Computed values

hybrid DFT (HSE06) run on Ga5Sb3Te3 (Pmm2, orthorhombic) finished: energy of formation = -0.32 eV/atom
DFT (PBEsol) run on Ta2Nb3HfC6 (P3m1, trigonal) finished: density of states within about 0.4 eV of the Fermi level = 0.320 states/eV per atom, shear modulus (Hill average) = 221.2 GPa, Young's modulus (Hill average) = 538.0 GPa, elastic constant C11 = 596.6 GPa, elastic constant C12 = 158.4 GPa, elastic constant C13 = 193.5 GPa
MACE-MPA-0 (machine-learned potential) run on CdPd2Cu (Fm-3m, cubic) finished: lowest optical phonon at the zone centre (negative if imaginary) = 121.5 cm⁻¹
DFT (PBEsol) run on chalcopyrite CuBSe2 finished: bulk modulus = 101 GPa
DFT (PBEsol) run on B20 NiSi (P213), -3% biaxial strain in the (001) plane, other dimensions held finished: density of states within about 0.2 eV of the Fermi level = 0.299 states/eV per atom, energy relative to the unstrained cell = 28.92 meV/atom, mean in-plane stress, positive in tension = -14.70 GPa
hybrid DFT (HSE06) run on SrCuPtSn2 (I-4m2, tetragonal) finished: lowest optical phonon at the zone centre (negative if imaginary) = -45.99 cm⁻¹
GFN1-xTB (tight binding) run on In2Al5P3As4 (R3m) finished: volume = 22.8 Å³/atom
HSE06+D3(BJ) run on 1T-ZrS2 (P-3m1) finished: computed smallest direct gap = 2.396 eV
r²SCAN+D3(BJ) run on NbMoSSe3 (P3m1, trigonal) finished: energy of formation = -0.91 eV/atom
hybrid DFT (HSE06) run on Cs2Hg3Hf2S8 (P-1) finished: volume = 31.3 Å³/atom
r²SCAN+SOC run on V2Pt3Ir3 (P-6m2, hexagonal) finished: density of states within about 0.2 eV of the Fermi level = 0.822 states/eV per atom
hybrid DFT (HSE06) run on VInO2 (R-3m, rhombohedral) finished: spin polarisation near the Fermi level = -24.75 %, largest spin moment on one atom = 1.670 μB
HISS run on ThCr2Si2-type LaCo2Si2 finished: volume = 15.6 Å³/atom; vs measured: volume = 16.27 Å³/atom (diffraction)
BEEF-vdW run on TaIr2 (P2/m) finished: density of states within about 0.4 eV of the Fermi level = 0.525 states/eV per atom
DFT (PBEsol) run on Cs2Na3LiAsP (Pm) finished: energy of formation = -0.36 eV/atom
DSH run on rocksalt ZnO (Fm-3m, cubic) finished: computed band gap = 3.37 eV; vs measured: ZnO (phase not stated): band gap = 3.44 eV (direct, extrapolated to 0 K)